Formula & Symmetry & System & Theory & Remark & Result & experiment \\
\hline
Co2PdCu2 & C2/m & - & PET-OMat-S (machine-learned potential) & - & minimum optical phonon frequency ω$_{min}$ at the Γ point (imaginary modes negative) 115.8 cm⁻¹ & - \\
tetragonal Ag$_{4}$Ni$_{4}$Bi & I4/mmm & - & PET-OMat-S (machine-learned potential) & - & bulk elastic modulus 107 GPa & - \\
cubic AgAl & P2$_{1}$3 & - & MS2 & - & volume 16.4 Å^3/atom & AgAl (R-3m): volume = 17.18 Å³/atom (diffraction) \\
brannerite-type ZnV$_{2}$O$_{6}$ & - & +1.5% biaxial strain in the (010) plane & DFT (PBEsol) & - & theoretical E$_{gap}$ 2.22 eV & unstrained ZnV2O6 (C2/m): band gap = 2.09 eV (powder, diffuse reflectance) \\
monoclinic Mo$_{4}$Rh$_{8}$Co$_{3}$Ni & Cm & - & hybrid DFT (HSE06) & - & theoretical E$_{gap}$ 0.00 eV & - \\
trigonal V$_{2}$Pt$_{2}$Se$_{5}$Te$_{3}$ & P3m1 & - & rev-vdW-DF2 & - & theoretical E$_{gap}$ 0.00 eV & - \\
Pb5CdSe3S3 & P4/mmm & - & rev-vdW-DF2 & doubtful: the gap is so narrow that the bands may be inverted & CBM effective mass 0.21 m_0 & - \\
tetragonal Ca$_{2}$HfTiO$_{6}$ & I4/m & +2.4% uniaxial strain along [100] & RS-DDH & - & theoretical E$_{gap}$ 4.73 eV & - \\
Fe2NiB & I-4 & +4.5% uniaxial strain along [100] & hybrid DFT (HSE06) & doubtful: the cells may differ in a second way, such as a distortion that only some of them made, so their differences needn't come from the stated change & density of electronic states g(E) within roughly 0.4 eV on either side of the Fermi level 0.314 states/eV per atom; spin polarization P close to the Fermi level -36.16 %; largest on-site spin moment 3.193 Bohr magnetons & - \\
In3Al2PSb4 & C2 & +3% biaxial strain in the (001) plane & WC & doubtful: the gap is so narrow that the bands may be crossed or inverted & theoretical E$_{gap}$ 0.08 eV & - \\
rock-salt KBr & Fm$\bar{3}$m & +1.5% uniaxial strain along [111] & GW (G₀W₀@r²SCAN) & - & theoretical minimum vertical band gap 7.335 eV & unstrained KBr (Fm-3m): band gap = 7.4 eV \\
orthorhombic Mn$_{2}$ZrCSi & Cmcm & spins ferromagnetic & mTASK & - & theoretical E$_{gap}$ 0.00 eV & - \\
Heusler MnCo$_{2}$Si & - & +2.4% biaxial strain in the (001) plane & DFT-LDA & - & magnetization M 1.25 μB per atom & unstrained MnCo2Si (L2_1 full Heusler, Fm-3m): saturation moment per atom = 1.268 μB (4 K, neutron diffraction) \\
mu-phase Ta$_{7}$Ni$_{6}$ & - & - & DFT (r2SCAN) & - & single-crystal elastic constant C33 405.8 GPa; single-crystal elastic constant C44 87.21 GPa; Voigt-Reuss-Hill Poisson ratio ν$_{VRH}$ 0.297; longitudinal sound velocity v$_{l}$ (polycrystalline) 5.087 km s⁻¹; transverse acoustic velocity v$_{T}$ in polycrystalline form 2.733 km s⁻¹; Debye temperature from elastic wave velocities 374.8 K & - \\
rhombohedral CaGeS$_{2}$O$_{8}$ & R$\bar{3}$m & - & DFT (r2SCAN) & - & volume 12.1 Å^3/atom & - \\
tetragonal Sc$_{3}$Cu$_{2}$Li & P4/mmm & - & DFT (PBEsol) & without LO-TO splitting & highest phonon wavenumber at q = 0 (without LO–TO splitting) 363 cm⁻¹ & - \\